{"compound": "Zr2Co2Al", "space_group": "P4/mbm, no. 127", "method": "hybrid DFT (HSE06)", "computed band gap [eV]": 0.00}
{"compound": "Heusler Rh2CuSn", "space_group": "Fm-3m, no. 225", "method": "PET-OMat-S (machine-learned potential)", "volume [Å³/atom]": 15.0, "observed": "volume = 14.51 Å³/atom (diffraction)"}
{"compound": "BaAg2GeS4", "space_group": "I222", "system": "(001) surface, 4.0 Å film", "method": "DFT (LDA)", "remark": "doubtful: it includes the strain energy of another functional's geometry", "surface energy [J/m2]": 0.50}
{"compound": "Sr6TiO8", "space_group": "Fm-3m", "system": "Ba substituting for Sr, 1 in 12", "method": "DFT-PBEsol", "substitution energy [eV]": 0.68}
{"compound": "KLi2LuSb2 (11-20) surface", "space_group": "P-3m1, no. 164", "system": "film thickness 9.2 Å", "method": "rMS-RPBEl", "ionization potential [eV]": 3.30}
{"compound": "Sr3Ca5", "space_group": "Cmmm", "system": "La substituting for Ca (site 2 of 3), 1 in 20", "method": "DFT-PBEsol", "substitution energy [eV]": 0.56}
{"compound": "KSe", "space_group": "P-62m, no. 189", "method": "DFT-PBEsol", "computed widest gap near the Fermi level [eV]": 0.577, "computed gap between filled and empty levels [eV]": 0.577}
{"compound": "Sr2Au6Zn3", "space_group": "R-3c, no. 167", "system": "neutral strontium vacancy (VSr), 44-atom supercell", "method": "DFT-PBEsol", "density of states within about 0.4 eV of the Fermi level [states/eV per atom]": 0.348}